compound & symmetry & functional & volume [Å³/atom] & observed \\
\hline
InSc$_{2}$CuS$_{4}$ & Cmcm & r²SCAN+rVV10 & 19.8 & - \\
monoclinic indium tantalate & - & r²SCAN+rVV10 & 12.0 & volume 11.98 Å³/atom (diffraction) \\
orthorhombic molybdenum trioxide & - & r²SCAN+rVV10 & 12.4 & volume 12.68 Å³/atom (diffraction) \\
GaZn$_{2}$PN$_{4}$ & I$\bar{4}$ & r2SCAN & 10.6 & - \\
Nb5IrB2 & I4/mcm & PBE & 14.7 & - \\
Mn$_{2}$SiO$_{4}$ (manganese orthosilicate) & I$\bar{4}$2d & r2SCAN & 12.2 & Mn2SiO4 (Pnma): volume 11.61 Å³/atom (diffraction) \\
alpha-Pd$_{3}$Mg & - & r2SCAN & 15.2 & - \\
AuLiTe & P4/nmm & r2SCAN & 23.1 & - \\
Cd$_{2}$Be$_{3}$Si$_{5}$P$_{10}$ & C2 & PBE & 18.7 & - \\
PaCl$_{4}$ (protactinium tetrachloride) & I4$_{1}$/amd & r²SCAN+rVV10 & 26.3 & volume 26.25 Å³/atom (diffraction) \\
Mn$_{2}$Ir$_{3}$C$_{7}$N$_{7}$ & Cm & r2SCAN & 13.9 & - \\
GdCmO$_{3}$ & P3m1 & r2SCAN & 14.6 & - \\
Ir$_{3}$Se$_{2}$I$_{5}$ & P$\bar{1}$ & r²SCAN+D4 & 28.9 & - \\
Ta5Nb5B7C3 & Amm2 & PBE & 11.5 & - \\
K2NaIF2 & P4/mmm & r2SCAN & 23.1 & - \\
MnNa$_{2}$OF$_{4}$ & Immm & r²SCAN+U & 14.1 & - \\